Calculations on diamond-cubic germanium [No. 227] with PBE (remark: doubtful: the k-mesh, or the interpolation on it, may be too coarse) yield a Hill shear modulus of 39.31 GPa, a Young's modulus (Voigt–Reuss–Hill average) of 97.25 GPa, an elastic stiffness constant C11 of 101.3 GPa, an elastic stiffness constant C12 of 41.74 GPa, an elastic stiffness constant C44 of 47.34 GPa and a VRH Poisson's ratio of 0.237. In experiments on Ge (Fd-3m), the shear modulus is 56.6 GPa (diamond, isotropic polycrystal average), the Young's modulus is 131.6 GPa (isotropic aggregate from single-crystal elastic data), the C11 is 129 GPa (diamond), the C12 is 47.9 GPa (diamond, single crystal), the C44 is 67.1 GPa (at room temperature, by ultrasonic waves, on a single crystal) and the Poisson's ratio is 0.278 (cubic).

Calculations on sphalerite-type cadmium selenide with r2SCAN yield a Hill shear modulus of 15.12 GPa, a Young's modulus (Voigt–Reuss–Hill average) of 41.32 GPa, an elastic stiffness constant C11 of 62.72 GPa, an elastic stiffness constant C12 of 45.86 GPa, an elastic stiffness constant C44 of 22.35 GPa and a VRH Poisson's ratio of 0.366. Measurements on CdSe (F-43m) find a Young's modulus of 53 GPa (film, on GaSb (211)B substrate, nanoindentation). Measurements on CdSe (P63mc) find a shear modulus of 15.3 GPa and a Poisson's ratio of 0.37.